First-principles data

Compound; Space group; System; Method; Remark; Result; expt.
ReMoS2Te2; P3m1; -; DFT-LDA; -; density of states N(E) averaged over approximately EF ± 0.2 eV 0.535 states/eV per atom; -
tetragonal In₄GaPAs₄; I4mm; -; SevenNet-l3i5 (machine-learned potential); -; ΔHf -0.04 eV per atom; -
AgCuAl2; Pmm2; +3% uniaxial strain along [001]; DFT (PBE); -; "density of states N(E) averaged over approximately EF ± 0.2 eV 0.274 states/eV per atom; average electron speed at the Fermi level 8.299 10⁵ m/s; strain energy 3.335 meV per atom; stress along the uniaxial loading direction (positive for tension) 2.201 GPa"; -
hexagonal cesium magnesium chloride; -; (0001)-plane biaxial strain: -4.5%, cell clamped out of plane; HSE06 hybrid DFT; -; calculated minimum vertical band gap 6.775 eV; unstrained CsMgCl3 (P63/mmc): band gap 8.5 eV
ScPb2TaO6; Pmm2; -; DFT (PBEsol); -; "lowest zone-center optical phonon frequency (negative if imaginary) -80.58 cm-1; one-third of the trace of the high-frequency dielectric tensor 6.431; polarization-averaged long-wavelength refractive index 2.536"; ScPb2TaO6 (perovskite): refractive index 2.471 (single crystal, at 633 nm, prism critical angle)
Pb2TeS; Cm; -; PET-OMat-S (machine-learned potential); -; ΔHf -0.45 eV per atom; -
orthorhombic ordered W₀.₅Mo₀.₅; Cmmm; biaxially strained by -0.75% in the (010) plane; PW91; doubtful; strain energy 2.621 meV per atom; -
L12 TiPt₃; -; -; DFT-LDA; -; cell volume per atom 14.5 Å3/atom; volume 14.80 Å³/atom (diffraction)
orthorhombic barium metaplumbate; -; -; MACE-MPA-0 (machine-learned potential); -; cell volume per atom 16.4 Å3/atom; volume 15.44 Å³/atom (diffraction)
WMoS3Te; Imm2; -0.75% biaxial strain in the (010) plane; PBE+D3(BJ); -; "cell parameter a 3.211 Å; b 25.74 Å; unit-cell edge length c 5.516 Å; mass density 7.336 g/cc; mean nearest-neighbour distance 2.450 Å; minimum distance from Mo to its nearest neighbors 2.401 Å"; -
tetragonal TaMoRu₃Co₃; P4mm; -; DFT (PBEsol); -; density of states N(E) averaged over approximately EF ± 0.2 eV 0.876 states/eV per atom; -
monoclinic NiPd₃Ge₄; Pm; biaxially strained by +2.4% in the (001) plane; DFT (PBE); -; "density of states N(E) averaged over approximately EF ± 0.2 eV 0.273 states/eV per atom; strain energy 8.554 meV per atom; average in-plane stress (σxx + σyy)/2 (tensile > 0) 3.460 GPa"; -
wurtzite indium antimonide; -; -; r2SCAN meta-GGA; without LO-TO splitting; highest-frequency Γ mode without LO–TO splitting 176 cm-1; InSb (zincblende, F-43m): highest zone-centre phonon 179.6 cm⁻¹ (300 K, polarized micro-Raman)
rhombohedral ordered Zn₀.₅Cd₀.₅Te; R3m; -; DFT (PBE); doubtful: it includes the strain energy of another functional's geometry; energy per atom referenced to the P4̄m2 structure 6.33 meV per atom; -
rhombohedral InCr₃O₆; R3; -; PBE+U; -; cell volume per atom 11.0 Å3/atom; -
InSbSe₂Te; -; ultrathin sheet, using the BiSbSe₂Te cell parameters; DFT (PBEsol); doubtful; IP 5.68 eV; -
K2Ni3SiAs4; C222; -; DFT (PBE); -; "cell parameter a 5.249 Å; b 14.90 Å; unit-cell edge length c 5.248 Å"; -
trigonal CrMnTe₂; P3̄m1; -; HSEsol; -; largest atomic spin magnetic moment 4.289 μ_B; -
tetragonal Cu₂AlGaS₄; I4̄; biaxially strained by -1% in the (001) plane; DFT (PBE); -; conduction-band effective mass 0.18 m_e; -
tetragonal Li₂VNbO₆; P4/m; using the Li₂TaNbO₆ cell parameters; r2SCAN meta-GGA; -; "mean nearest-neighbour distance 2.024 Å; mean distance between the vanadium site and the 6 closest atoms 1.914 Å"; -
Na2Co2C2O7; Cc; -; PBE+U; -; largest atomic spin magnetic moment 2.630 μ_B; -
cubic lithium tungstate (Li₂WO₄); Fd3̄m; -; DFT (PBE); -; orientationally averaged effective hole mass (harmonic average) 1.787 m_e; -
ZrSn3O6; P4/mmm; -; SevenNet-0 (machine-learned potential); without LO-TO splitting; highest-frequency Γ mode without LO–TO splitting 738 cm-1; -
monoclinic ZrNbIr₂; Pm; using the ZrNbNi₂ cell parameters; rSCAN; -; "density of states N(E) averaged over approximately EF ± 0.2 eV 0.550 states/eV per atom; average electron speed at the Fermi level 4.720 10⁵ m/s"; -
monoclinic PbS₂O₅; P2₁/c; biaxially strained by +1% in the (001) plane; TPSS; -; orientationally averaged effective hole mass (harmonic average) 1.607 m_e; -
orthorhombic barium carbonate (BaCO₃); Pnma; -; DFT-LDA; -; cell volume per atom 14.3 Å3/atom; volume 15.19 Å³/atom (diffraction)
trigonal GaB₅N₅P; P3m1; -; r2SCAN+D3(BJ); -; "mass density 3.086 g/cc; mean nearest-neighbour distance 1.627 Å; cell parameter a 2.596 Å; unit-cell edge length c 20.73 Å; mean distance between the gallium site and the 3 closest atoms 1.870 Å"; -
Gd2GeSi; Amm2; -0.8% biaxial strain in the (001) plane; DFT (PBEsol); -; cell volume per atom 21.8 Å3/atom; -
rock-salt rubidium chloride; -; -; r2SCAN meta-GGA; -; cell volume per atom 36.2 Å3/atom; volume 35.63 Å³/atom (diffraction)
cubic IrSn₂; Fm3̄m; -; r2SCAN meta-GGA; -; bulk elastic modulus 131 GPa; -
B2NP; P-4m2; -; PW91; -; cell volume per atom 8.9 Å3/atom; -
rhombohedral PdCo; R3̄m; biaxially strained by -1.5% in the (0001) plane; MACE-MPA-0 (machine-learned potential); not the ground state; cell volume per atom 13.2 Å3/atom; -